Calculations on V$_{2}$W (space group P$\bar{3}$m1) with PET-MAD-S 1.6 (machine-learned potential) yield a volume per atom of 14.4 Å3/atom.

With PBEsol, we obtain for Cu4In (space group I4/m) a volume per atom of 13.2 Å3/atom.

With PBEsol, we obtain for CsPbInCl6 (space group P312) a volume per atom of 36.2 Å3/atom.

Calculations on orthorhombic CuTe with optB88-vdW yield a volume per atom of 24.5 Å3/atom. In experiments on it, the volume is 22.45 Å³/atom (diffraction).

Calculations on BaAu$_{2}$Ga$_{2}$ (space group I4/mmm) with LDA yield a volume per atom of 22.0 Å3/atom.

With HSE06, we obtain for Mg$_{2}$Sc$_{6}$O (space group Fm$\bar{3}$m) a volume per atom of 21.0 Å3/atom.

With r2SCAN+D3(BJ), we obtain for Y3Cu2PdIn3 (space group P-62m) a volume per atom of 20.9 Å3/atom.

With PET-OMAD-S (machine-learned potential), we obtain for La4In3Ga (space group R-3m) a volume per atom of 28.3 Å3/atom.

Calculations on BaCaSe2 (space group P63/mmc) with PBEsol yield a volume per atom of 29.6 Å3/atom.

With rev-vdW-DF2, we obtain for Ti4PtLi (space group P4/mmm) a volume per atom of 16.7 Å3/atom.

With GFN1-xTB (tight binding), we obtain for moissanite-6H (SiC) a volume per atom of 11.3 Å3/atom. Experimentally, it has a volume of 10.36 Å³/atom (6-layer polytype, diffraction).

With rev-vdW-DF2, we obtain for YNiB$_{2}$ (space group Amm2) (6 GPa) a volume per atom of 12.9 Å3/atom.

Calculations on NbAl$_{2}$ (space group P6/mmm) with SCAN yield a volume per atom of 16.1 Å3/atom.

With HSE06, we obtain for CoPt$_{2}$Al$_{4}$ (space group R$\bar{3}$m) ((0001) in-plane biaxial strain of -1.2%) a volume per atom of 14.3 Å3/atom.

Calculations on H2HgNCl (space group Pmma) (+0.5% uniaxial strain along [010]) with MACE-MPA-0+D3(BJ) (machine-learned potential) yield a volume per atom of 15.7 Å3/atom.

With rigid-ion Morse (force field), we obtain for rhombohedral Ca$_{3}$SiO$_{5}$ a volume per atom of 14.0 Å3/atom. When it is measured, the volume is 13.10 Å³/atom (diffraction).